DFT results

Within PBE+D3(BJ), orthorhombic ordered Ta0.75Nb0.25S2 (Pmm2) (+1% (010) biaxial strain) is found to have a calculated energy gap of 0.00 eV.
monoclinic Rb2CrW3O12 (C2/m) was studied in PBE+U, where its unit cell dimension a equals 12.45 angstrom, its unit-cell edge length b equals 7.357 angstrom, its cell length c equals 7.260 angstrom and its angle between the a and c axes of the conventional cell equals 124.1 °.
Within GGA-PBE, orthorhombic ZrNbHf2Si4 (Pmmm) is found to have a calculated energy gap of 0.00 eV.
Within GGA-PBE, tetragonal TiMoIr3Co3 (P-4m2) (+2% (001) biaxial strain) is found to have a volume of 13.5 Å3/atom.
Within r²SCAN, monoclinic YScAlN3 (C2/m) is found to have a volume of 11.7 Å3/atom.
Within GLLB-SC, hexagonal boron nitride (+3% [0001] uniaxial strain, lateral dimensions fixed) (remark: doubtful) is found to have a hole effective mass (harmonic mean over directions) of 1.031 mₑ.
trigonal Cd3MgCo2O6 (P31m) was studied in PET-OMat-S (machine-learned potential) (remark: not the ground state; without LO-TO splitting), where its highest Γ-point phonon frequency equals 527 cm-1.
Within MACE-MPA-0+D3(BJ) (machine-learned potential), rhombohedral Zn2SnSiO6 (R3) (remark: without LO-TO splitting) is found to have a highest Γ-point phonon frequency of 677 cm-1.
rhombohedral ordered CdS0.75Se0.25 (R3m) (+1% (0001) biaxial strain) was studied in PBE+D3(BJ), where its calculated energy gap equals 0.64 eV.
Within HSE, monoclinic ScAlIn2N4 (P2/m) (-2% (001) biaxial strain) is found to have a calculated energy gap of 2.04 eV.
rhombohedral ordered Sn0.25Si0.25Ge0.5 (R3m) (uniaxially strained by +2.4% along [0001]) was studied in GFN1-xTB (tight binding), where its volume equals 25.8 Å3/atom.
tetragonal Sr2CaHf3O9 (P4/mmm) was studied in SevenNet-l3i5 (machine-learned potential), where its softest optical mode frequency at q = 0 (negative if unstable) equals -127.3 cm-1.
Within PBE+D4, trigonal ordered Mg0.25Zn0.75O (P3m1) (-3% (0001) biaxial strain) is found to have an effective mass of electrons of 0.21 mₑ.
Cd5SSe2Te2 (Imm2) was studied in Stillinger-Weber (force field), where its G_VRH equals 26.14 GPa, its Hill-averaged Young's modulus equals 66.58 GPa, its Poisson's ratio (Voigt–Reuss–Hill average) equals 0.273, its longitudinal wave speed cL in a polycrystal equals 3.842 km/s, its vt (polycrystal) equals 2.146 km/s and its elastic Debye temperature θD equals 230.3 K.
Within PET-OMAD-S (machine-learned potential), tetragonal Ba3Cd2Bi3 (P-4m2) (remark: without LO-TO splitting) is found to have a highest Γ-point phonon frequency of 134 cm-1.
hexagonal VNbN2 (P6_3/mmc) (same cell size and shape as VMoN2) was studied in GGA-PBE, where its average nearest-neighbor distance equals 2.084 angstrom and its Nb-site bond length averaged over the 6 nearest neighbours equals 2.205 angstrom.
Experimentally, Te (P3121) has a band gap of 0.33 eV. Within r2SCAN+D3(BJ), tellurium-I is found to have a calculated energy gap of 0.30 eV.
Rb2V6O13 (C2/m) was studied in r²SCAN, where its maximum local spin moment equals 1.250 μ_B.
monoclinic TaMoCN (Cm) was studied in rev-vdW-DF2, where its density of states at the Fermi level equals 0.136 states/eV per atom.
Mg2CdCaS4 (Cm) was studied in LDA, where its effective mass of electrons equals 0.24 mₑ.
Within r2SCAN+D3(BJ), Sb2AlP2As (Cm) (remark: doubtful: it includes the strain energy of another functional's geometry) is found to have a formation energy per atom of 0.00 eV/atom.
Within GGA-PBEsol, orthorhombic InCuO (Cmme) (P = 3 GPa) (remark: doubtful) is found to have a unit cell dimension a of 5.987 angstrom, a unit-cell edge length b of 8.766 angstrom, a cell length c of 3.497 angstrom and a ΔV/V0 of -8.260 %.
Within GGA-PBEsol, Hf2ZrTiO8 (Amm2) (remark: doubtful) is found to have an effective mass of electrons of 1.34 mₑ.
FePtNi6 (P4/mmm) (+1% uniaxial strain along [110]) was studied in GGA-PBE, where its mean density of states in a window of roughly ±0.2 eV centred on EF equals 1.255 states/eV per atom, its spin polarization ratio near the Fermi energy equals -66.40 %, its maximum local spin moment equals 2.875 μ_B, its E_strained − E_unstrained equals 0.892 meV per atom and its uniaxial stress σ (positive in tension) equals 2.406 GPa.